Simulation summary

[AM05] Hf2ZrNbO8 [No. 25], +0.75% [100] uniaxial strain (remark: doubtful): DOS within ~0.4 eV of EF = 0.256 states/eV per atom
[PBE] LiNbO3-type zinc metagermanate, -2% equibiaxial strain in (10-10): average electron effective mass = 0.22 m₀
[PBE] HfTaSi4 [P2/c]: DOS within ~0.4 eV of EF = 0.257 states/eV per atom
[PBE] BiSb5S9, two-dimensional crystal: average nearest-neighbor distance = 2.713 angstrom, thickness d from the bottommost to the topmost atom = 6.557 angstrom, lattice constant a = 3.943 angstrom, b-axis length = 20.52 angstrom, average distance from the S site to the atoms in its nearest-neighbour shell = 2.808 angstrom
[PET-MAD-S 1.6 (machine-learned potential)] ScAuZn [P63/mmc]: modulus of rigidity (Hill average) = 36.36 GPa, Hill Young's modulus EH = 97.44 GPa, Poisson's ratio (Voigt–Reuss–Hill average) = 0.340, longitudinal wave velocity of the polycrystalline aggregate = 3.963 km/s, transverse wave speed cT in a polycrystalline solid = 1.951 km/s, Debye temperature from elastic constants = 249.7 K
[PBE] strontium cerium oxide (SrCeO3) [No. 156]: compression modulus = 100 GPa; vs experimental value: SrCeO3 (GdFeO3-type perovskite, Pnma): bulk modulus = 110 GPa (isothermal, from high-pressure compression)
[PBEsol] ordered SrIn0.8Al0.2 [No. 123]: lowest optical-branch frequency at the BZ center (negative for an imaginary mode) = 40.55 cm-1
[PBE+D3(BJ)] BiVC2 [No. 160] (remark: doubtful: the gap is so narrow that the bands may be inverted): average electron effective mass = 0.83 m₀
[r²SCAN+D3(BJ)] Au3Cu3Sn2 [No. 38], +4.5% [100] uniaxial strain: DOS within ~0.2 eV of EF = 0.262 states/eV per atom, uniaxial stress σ (positive in tension) = 1.664 GPa
[HSE06] Pb3WS6 [No. 225], at the lattice parameters of Ba3WS6: calculated band gap = 0.33 eV
[r2SCAN] titania (TiO2) [No. 180]: volume = 19.7 A^3/atom; vs experimental value: TiO2 (P42/mnm): volume = 10.40 Å³/atom (diffraction)
[PET-OMat-S (machine-learned potential)] PtAl2 [I4/mcm]: modulus of rigidity (Hill average) = 31.48 GPa, Hill Young's modulus EH = 87.77 GPa, elastic constant C11 = 167.8 GPa, elastic constant C12 = 142.3 GPa, elastic constant C13 = 81.31 GPa, elastic constant C33 = 309.4 GPa
[PBE0] CaBaHf2O6 [No. 123]: calculated band gap = 5.88 eV
[PBEsol] CaSrSn2O6 [No. 123], at p = 3 GPa: lattice constant a = 4.015 angstrom, cell length c = 8.028 angstrom, calculated density = 5.916 g/cm^3, average nearest-neighbor distance = 2.169 angstrom, shortest Sr–neighbor distance in the first coordination shell = 2.839 angstrom, longest Sr–X distance (X = first-shell neighbor) = 2.862 angstrom
[PET-OMat-S (machine-learned potential)] hcp Ag [P63/mmc], -1.2% biaxial strain in the (10-10) plane: volume = 17.7 A^3/atom; vs experimental value: unstrained Ag (P63/mmc): volume = 17.81 Å³/atom (diffraction)
[PET-OMat-S (machine-learned potential)] CuHfTiAs3 [No. 25]: compression modulus = 109 GPa